GW (G0W0@HSE06) run on CdGa4O7 in No. 15 finished: theoretical maximum bandgap in the neighbourhood of the Fermi energy = 4.489 eV, theoretical energy separation between the highest filled and lowest empty states = 4.489 eV
r2SCAN meta-GGA run on CaInO2Cl in C2/m finished: theoretical maximum bandgap in the neighbourhood of the Fermi energy = 3.447 eV, theoretical energy separation between the highest filled and lowest empty states = 3.447 eV
DD-RSH-CAM run on Pb7S3SeTe3 in No. 8, neutral Pb-site vacancy (site 6 of 7), 42-atom cell finished: theoretical maximum bandgap in the neighbourhood of the Fermi energy = 0.865 eV, theoretical energy separation between the highest filled and lowest empty states = 0.000 eV
HSE06 hybrid DFT run on HfTi2SiO8 in P2/m, neutral O vacancy (next to 2 Hf and 1 Ti), 48-atom cell finished: theoretical maximum bandgap in the neighbourhood of the Fermi energy = 2.206 eV, net μ_spin per cell = 0.000 Bohr magnetons, largest on-site spin moment = 0.437 Bohr magnetons
LAK run on SrPbTeO6 in No. 149, neutral native Te interstitial, 27-atom cell finished: theoretical maximum bandgap in the neighbourhood of the Fermi energy = 1.836 eV, theoretical energy separation between the highest filled and lowest empty states = 1.836 eV
HSE06 hybrid DFT run on MgAl2O4 spinel in No. 227, Pb-for-Mg substitution, 1 in 8 finished: theoretical maximum bandgap in the neighbourhood of the Fermi energy = 4.282 eV, theoretical energy separation between the highest filled and lowest empty states = 4.282 eV
DD-RSH-CAM run on wurtzite GaP finished: theoretical maximum bandgap in the neighbourhood of the Fermi energy = 2.293 eV, theoretical energy separation between the highest filled and lowest empty states = 2.293 eV; vs experimental value: GaP (P63mc): band gap = 2.19 eV (nanostructure, film, 10 K, photoluminescence excitation)
HSE06 hybrid DFT run on Sr2ZnS3 in No. 62 finished: theoretical maximum bandgap in the neighbourhood of the Fermi energy = 3.380 eV, theoretical energy separation between the highest filled and lowest empty states = 3.380 eV
HSE12 run on M-type LuTaO4 in C2/c, La substituting for Lu, 1 in 4 finished: theoretical maximum bandgap in the neighbourhood of the Fermi energy = 6.167 eV, theoretical energy separation between the highest filled and lowest empty states = 6.167 eV
HSE06 hybrid DFT run on GaNbO4 in C2/m finished: theoretical maximum bandgap in the neighbourhood of the Fermi energy = 5.213 eV, theoretical energy separation between the highest filled and lowest empty states = 5.213 eV
HSE06 hybrid DFT run on Li2PbGeCl6 in No. 146, Na-for-Li substitution (site 1 of 2), 1 in 6 finished: theoretical maximum bandgap in the neighbourhood of the Fermi energy = 4.692 eV, theoretical energy separation between the highest filled and lowest empty states = 4.692 eV
r2SCAN+rVV10 run on YSc6GaN8 in No. 25 finished: theoretical maximum bandgap in the neighbourhood of the Fermi energy = 0.528 eV, theoretical energy separation between the highest filled and lowest empty states = 0.528 eV
RS-DDH run on Cd3STe2 in No. 156 finished: theoretical maximum bandgap in the neighbourhood of the Fermi energy = 1.019 eV, theoretical energy separation between the highest filled and lowest empty states = 1.019 eV
DD-RSH-CAM run on chalcopyrite ZnGeP2 in I-42d, Rh substituting for Ge, 1 in 10 finished: theoretical maximum bandgap in the neighbourhood of the Fermi energy = 0.314 eV, net μ_spin per cell = 1 Bohr magnetons, largest on-site spin moment = 0.339 Bohr magnetons; vs experimental value: undoped ZnGeP2 (I-42d): band gap = 2.0 eV (single crystal, absorption edge and electroreflectance)
r2SCAN+rVV10 run on In3Al5P6As2 in Pm finished: theoretical maximum bandgap in the neighbourhood of the Fermi energy = 1.633 eV, theoretical energy separation between the highest filled and lowest empty states = 1.633 eV
HSE06 hybrid DFT run on Hg5ZnS6 in No. 156, Ag-for-Hg substitution (site 2 of 5), 1 in 20 finished: theoretical maximum bandgap in the neighbourhood of the Fermi energy = 0.564 eV, theoretical energy separation between the highest filled and lowest empty states = 0.000 eV
DFT (PBEsol) run on AgCNS in Pnnm, Cd substituting for Ag, 1 in 8 (remark: doubtful: the moment doesn't fit the electron count, so bands are partly filled on this k-mesh) finished: theoretical maximum bandgap in the neighbourhood of the Fermi energy = 1.350 eV, theoretical energy separation between the highest filled and lowest empty states = 0.000 eV; vs experimental value: AgCNS (C2/c): band gap = 3.4 eV (powder, nanostructure, diffuse reflectance)
HISS run on YBiO2I2, 2D sheet finished: theoretical maximum bandgap in the neighbourhood of the Fermi energy = 2.987 eV, theoretical energy separation between the highest filled and lowest empty states = 2.987 eV
HSE06 hybrid DFT run on Si2Se, neutral Se on the Si site (next to 2 Se and 2 Si) in a sheet, 24-atom cell finished: theoretical maximum bandgap in the neighbourhood of the Fermi energy = 0.598 eV, theoretical energy separation between the highest filled and lowest empty states = 0.598 eV
HSE06 hybrid DFT run on MgCd3Te4 in No. 215 finished: theoretical maximum bandgap in the neighbourhood of the Fermi energy = 1.966 eV, theoretical energy separation between the highest filled and lowest empty states = 1.966 eV
DD-PBE0 run on Cs2OsO2F4 in No. 139 (remark: doubtful) finished: theoretical maximum bandgap in the neighbourhood of the Fermi energy = 5.691 eV
HSE06 hybrid DFT run on RbAlS2 in No. 5, neutral native S interstitial, 32-atom cell finished: theoretical maximum bandgap in the neighbourhood of the Fermi energy = 4.209 eV, theoretical energy separation between the highest filled and lowest empty states = 4.209 eV
evGW@r2SCAN run on Na2MgAlF7 in Imma finished: theoretical maximum bandgap in the neighbourhood of the Fermi energy = 12.83 eV, theoretical energy separation between the highest filled and lowest empty states = 12.83 eV
HSE06 hybrid DFT run on AuCuSeS3 in No. 11, Ga-for-Se substitution, 12.5% Ga finished: theoretical maximum bandgap in the neighbourhood of the Fermi energy = 0.376 eV, theoretical energy separation between the highest filled and lowest empty states = 0.376 eV, largest on-site spin moment = 0.150 Bohr magnetons
HSE06 hybrid DFT run on chalcopyrite ZnGeAs2 in No. 122, Ta-for-Ge substitution, 6.25% Ta finished: theoretical maximum bandgap in the neighbourhood of the Fermi energy = 0.800 eV, theoretical energy separation between the highest filled and lowest empty states = 0.800 eV, net μ_spin per cell = 1 Bohr magnetons, largest on-site spin moment = 0.523 Bohr magnetons; vs experimental value: undoped ZnGeAs2 (chalcopyrite, I-42d): band gap = 1.15 eV (300 K)
HSE06 hybrid DFT run on Sr3VSi2O8 in No. 164, neutral Si-site vacancy, 42-atom cell (remark: doubtful) finished: theoretical maximum bandgap in the neighbourhood of the Fermi energy = 1.738 eV
DFT (PBEsol) run on NaCaCrH6 in No. 216, neutral Ca-site vacancy, 36-atom cell finished: theoretical maximum bandgap in the neighbourhood of the Fermi energy = 0.559 eV, theoretical energy separation between the highest filled and lowest empty states = 0.000 eV
HSE06 hybrid DFT run on AgNCO in No. 148, S-for-O substitution, 1 in 6 finished: theoretical maximum bandgap in the neighbourhood of the Fermi energy = 3.257 eV, theoretical energy separation between the highest filled and lowest empty states = 3.257 eV
DFT (PBEsol) run on InCrS3, neutral S-site vacancy (next to 1 Cr and 2 In) in a sheet, 20-atom cell (remark: doubtful: this method may have relaxed the cell to another structure than the given one) finished: theoretical maximum bandgap in the neighbourhood of the Fermi energy = 0.320 eV, theoretical energy separation between the highest filled and lowest empty states = 0.320 eV
DFT-LDA run on RbFeS2 in Immm, Ni substituting for Fe, 1 in 8 finished: theoretical maximum bandgap in the neighbourhood of the Fermi energy = 0.334 eV, theoretical energy separation between the highest filled and lowest empty states = 0.334 eV
HSE06+D3(BJ) run on ScAs3S6 in No. 11, Sn-for-As substitution (site 1 of 3), 1 in 12 (remark: doubtful: the cells may differ in a second way, such as a distortion that only some of them made, so their differences needn't come from the stated change) finished: theoretical maximum bandgap in the neighbourhood of the Fermi energy = 1.061 eV
GFN1-xTB (tight binding) run on ramsdellite TiO2 finished: theoretical maximum bandgap in the neighbourhood of the Fermi energy = 1.968 eV, theoretical energy separation between the highest filled and lowest empty states = 1.968 eV; vs experimental value: TiO2 (anatase, I41/amd): band gap = 3.2 eV (bulk)